[MACE-MPA-0 (machine-learned potential)] Sb₂FeGaO₆ in R3, rhombohedral (remark: not the ground state): elastic constant C11 = 158.2 GPa, elastic constant C12 = 76.28 GPa, elastic constant C13 = 0.79 GPa, elastic constant C33 = 104.2 GPa, elastic constant C44 = 1.80 GPa
[DFT (r2SCAN)] Ta₂CN in P-62m, hexagonal, superlattice, 1/1 stacking: volume = 12 Å³/atom
[DFT (PBEsol)] PtPdGe₂ in Pmc2₁, orthorhombic: density of states within about 0.4 eV of the Fermi level = 0.290 states/eV per atom
[MACE-MPA-0+D3(BJ) (machine-learned potential)] ordered In₀.₅Ga₀.₅Sb₀.₇₅As₀.₂₅ in Cm, monoclinic, superlattice, 1/1 stacking: shear modulus (Hill average) = 22.16 GPa, Young's modulus (Hill average) = 57.95 GPa, highest zone-centre vibration of the computed cell = 228.2 cm⁻¹
[PET-OMat-S (machine-learned potential)] EuTl₂ in P6₃/mmc, hexagonal: formation energy = -0.3 eV/atom
[DFT (PBE)] ordered In₀.₅Ga₀.₅S in Pmn2₁, orthorhombic (remark: doubtful: it includes the strain energy of another functional's geometry): formation energy = -0.5 eV/atom
[MACE-MPA-0 (machine-learned potential)] HfTiPdZn in P4/mmm, tetragonal, superlattice, 2/2 stacking: bulk modulus = 111 GPa
[DFT (PBE)] TiNbMo₂ in C2/m, monoclinic: formation energy = -0.1 eV/atom
[WC] TiNbTa₂Si₈ in C222, orthorhombic, superlattice, 1/1 stacking: theoretical band gap = 0.0 eV
[DFT (PBE)] Co₂NiPtCu₄ in P4mm, tetragonal, superlattice, 1/1 stacking: density = 10.69 g/cm³, mean distance to the nearest neighbour = 2.526 Å, lattice constant a = 2.628 Å, lattice constant c = 14.07 Å, mean distance from Ni to its 12 nearest neighbours = 2.531 Å, mean distance from Pt to its 12 nearest neighbours = 2.647 Å
[DFT-LDA] cubic perovskite BaTiO₃: theoretical band gap = 1.7 eV; vs experiment: band gap 3.41 eV (thermal gap from high-temperature equilibrium conductivity (above 600 C), conductivity minimum vs PO2)
[PET-MAD-S 1.6 (machine-learned potential)] Ta in Im-3m, cubic: volume = 18 Å³/atom; vs experiment: volume 18.01 Å³/atom (diffraction)
[DFT (PBEsol)] Ag₂InSn in P2/c, monoclinic, superlattice, 2/2 stacking: volume = 21 Å³/atom
[AM05] Pt2NiPdGe2Si2 in Pm, 1 + 1 superlattice (remark: doubtful: it includes the strain energy of another functional's geometry): formation energy = -0.6 eV/atom
[DFT (r2SCAN)] TiZrN2 in C2/m: formation energy = -1.9 eV/atom
[SevenNet-0 (machine-learned potential)] Ge: volume = 24 Å³/atom; vs experiment: volume 22.63 Å³/atom (diffraction)
[DFT-LDA] PbSi₂Ge₃ in Imm2, orthorhombic: bulk modulus = 70 GPa
[MACE-MPA-0 (machine-learned potential)] Mn₂Cd₂AsPI₂ in P3m1, trigonal, superlattice, 1/1 stacking: volume = 25 Å³/atom
[DFT (PBEsol)] ordered LaAl₀.₅Ga₀.₅O₃ in P4/mmm, tetragonal, superlattice, 1/1 stacking: density = 7.012 g/cm³, mean distance to the nearest neighbour = 2.049 Å, lattice constant a = 3.819 Å, lattice constant c = 7.640 Å, mean distance from Al to its 6 nearest neighbours = 1.892 Å, mean distance from Ga to its 6 nearest neighbours = 1.927 Å
[DFT-LDA] ordered Ba₀.₅Sr₀.₅ZrO₃ in Pmma, orthorhombic, superlattice, 2/2 stacking: mean electron effective mass = 0.49 m_e
[DFT (PBE)] CsRbO2 in Pmmn, 1 + 1 superlattice: mean electron effective mass = 0.57 m_e
[DFT (PBEsol)] Sn2STe in R-3m: volume = 27 Å³/atom
[DFT (PBEsol)] GaAlSiO in P3m1, trigonal: volume = 18 Å³/atom
[DFT (PBE)] ordered W₀.₅Mo₀.₅Co₃ in P-6m2, hexagonal: theoretical band gap = 0.0 eV